With HSE06 hybrid DFT, we obtain for Pd1 Pt1 Ta2 in Cmmm, no. 65 ((001) biaxial strain, ε = +1%) a density of electronic states g(E) within roughly 0.2 eV on either side of the Fermi level of 0.485 states/eV per atom, a mean carrier speed at the Fermi energy of 6.560 10⁵ m/s and a mean in-plane normal stress in the tension-positive convention of 5.149 GPa.
Calculations on As3 Ga5 N2 in R3m, no. 160 with SOGGA (remark: without LO-TO splitting) yield a highest Γ-point phonon frequency of 603 cm⁻¹.
Calculations on Ag1 Cu4 Pt4 Ti1 in Pmmm, no. 47 (at 5 GPa) with r2SCAN meta-GGA yield a V/N of 13.7 Å³ per atom.
With mBEEF, we obtain for Mg2 Pt1 in C2/c, no. 15 a calculated electronic band gap of 0.00 eV.
Calculations on BeZn4SSe4 in R3m with PET-OMat-S (machine-learned potential) yield a formation enthalpy of -0.72 eV atom⁻¹.
With HSE06 hybrid DFT, we obtain for Cu2 Ni2 Sn1 in I4mm, no. 107 a calculated electronic band gap of 0.00 eV.
With vdW-DF-C09, we obtain for BI3 in P63/m (at 4 GPa) a lowest ω_opt(Γ) (< 0 if imaginary) of 49.42 cm⁻¹.
With r2SCAN meta-GGA, we obtain for Ag2 Ga1 In1 S4 in I-4, no. 82 an a of 5.823 Å, a lattice parameter c of 10.87 Å, a calculated density of 4.761 g/cc and an average nearest-neighbour interatomic distance of 2.380 Å.
Calculations on ordered AlAs0.8Sb0.2 in R3m, no. 160 with r2SCAN meta-GGA yield a reciprocal of the direction-averaged inverse hole effective mass of 0.293 m₀.
With MACE-MPA-0 (machine-learned potential), we obtain for Ni1 Ru1 Y2 Zn1 in Imm2, no. 44 ((001) biaxial strain, ε = +1%) an E_strain of 1.555 meV per atom and a mean in-plane normal stress in the tension-positive convention of 1.254 GPa.
With r2SCAN meta-GGA, we obtain for L12 CrNi3 in Pm-3m, no. 221 a magnetic moment of 0.55 μ_B/atom.
Calculations on BaO in F-43m with r2SCAN-L yield a total-energy difference E − E_P63/mmc of 76.99 meV per atom.
With rev-vdW-DF2, we obtain for PtTe2 in P-3m1 (-2.4% biaxial strain in the (0001) plane) a V/N of 26.0 Å³ per atom. In experiments on unstrained PtTe2 (P-3m1), the volume is 24.43 Å³/atom (diffraction).
Calculations on ordered ZnS0.2Se0.8 in I4/mmm, no. 139 with MACE-MPA-0 (machine-learned potential) yield an elastic stiffness coefficient c44 of 39.34 GPa, a VRH Poisson's ratio of 0.282, a longitudinal sound speed in the polycrystalline material of 4.448 km s⁻¹, a vt (polycrystal) of 2.450 km s⁻¹ and an elastic Debye temperature θD of 306.0 K.
Calculations on Rb2NaBaF6 in Fm-3m with r2SCAN meta-GGA yield a formation enthalpy of -2.86 eV atom⁻¹.
Calculations on Ag3 Mg4 Rb1 Sb4 in I4mm, no. 107 with HISS (remark: doubtful: it includes the strain energy of another functional's geometry) yield a RbMgSb–AgMgSb mixing energy (P4/nmm endmembers as reference) of 64.92 meV per atom.